First-principles data

Within MACE-MPA-0+D3(BJ) (machine-learned potential), neutral interstitial H in Al2AsSb in No. 160 (28-atom cell, from the pure elements) is found to have a defect formation energy of 0.70 eV.
Measurements on SnS2 (P-3m1) find a band gap of 2.27 eV (monolayer). A sheet of 2H-SnS2 in P-3m1 (1 layer) was studied in DFT-LDA, where its theoretical band gap equals 1.40 eV.
The (11-20) surface of GaInO3 in R3c (10.5 Å film) was studied in PET-OMAD-S+D3(BJ) (machine-learned potential), where its surface energy equals 1.64 J/m2.
Experimentally, MoTe2 (P21/m) has a formation enthalpy of -84 kJ/mol (powder, 298.15 K, quoted from O'Hare and Hope). MoTe2 in P21/m was studied in PET-MAD-S 1.6 (machine-learned potential) (remark: doubtful: it includes the strain energy of another functional's geometry), where its energy of formation equals -0.29 eV/atom.
Within revPBE, Si2CGe in No. 156 is found to have a density of states within about 0.4 eV of the Fermi level of 0.133 states/eV per atom.
The neutral Mg vacancy in MgZnSe2 in No. 166 (28-atom cell) was studied in r²SCAN, where its mean outward shift of the defect site's first shell of neighbours equals 0.089 Å and its largest shift of a host atom equals 0.106 Å.
The (11-20) surface of SrPbCl4 in R-3m (10.0 Å film) was studied in GGA-PBE, where its ionization energy equals 6.85 eV.
The (100) surface plane of AlB2N3 in No. 119 (6.8 Å film) was studied in SevenNet-0 (machine-learned potential), where its surface energy equals 1.62 J/m2.
The (001) surface plane of rock salt rubidium chloride (16.7 Å film) was studied in r²SCAN, where its mean distance to the nearest neighbour equals 3.286 Å, its distance between the film's outermost nuclei equals 13.19 Å and its shortest distance between two atoms equals 3.275 Å.
A Ge substitutional on P (site 1 of 2) in LaYP2O8 in No. 119 (25% Ge) was studied in r²SCAN, where its lattice constant a equals 7.121 Å, its lattice constant c equals 6.272 Å, its mean distance from the doped site to its 4 nearest neighbours equals 1.749 Å and its change in volume per atom equals 3.166 %.
Within GGA-PBE, the (110) surface plane of rock salt lead selenide (4.4 Å film) (remark: doubtful: it includes the strain energy of another functional's geometry) is found to have a surface energy of 0.19 J/m2.
Within GGA-PBE, neutral antisite Zr on the Sn sublattice in A15 Zr3Sn (32-atom cell) is found to have a density of states within about 0.4 eV of the Fermi level of 1.190 states/eV per atom.
Within GGA-PBEsol, the (010) surface plane of double perovskite MgLa2TiO6 (11.1 Å film) is found to have a surface energy of 1.17 J/m2.
Within GGA-PBE, the neutral Rb vacancy (site 2 of 2) in Rb2Sn2O3 in No. 166 (28-atom cell, from the pure elements) is found to have a defect formation energy of 2.32 eV.
TiNiSi2 in No. 123 was studied in DFT-LDA, where its density of states within about 0.4 eV of the Fermi level equals 0.494 states/eV per atom, its shear modulus (Hill average) equals 56.21 GPa, its Young's modulus (Hill average) equals 152.7 GPa, its elastic constant C11 equals 227.4 GPa, its elastic constant C12 equals 183.2 GPa and its elastic constant C13 equals 125.0 GPa.
Li substituting for Co in a sheet of CoCl2 (14.3% Li) was studied in LDA (VWN), where its net spin moment of the cell equals 19 μB and its largest spin moment on one atom equals 2.511 μB.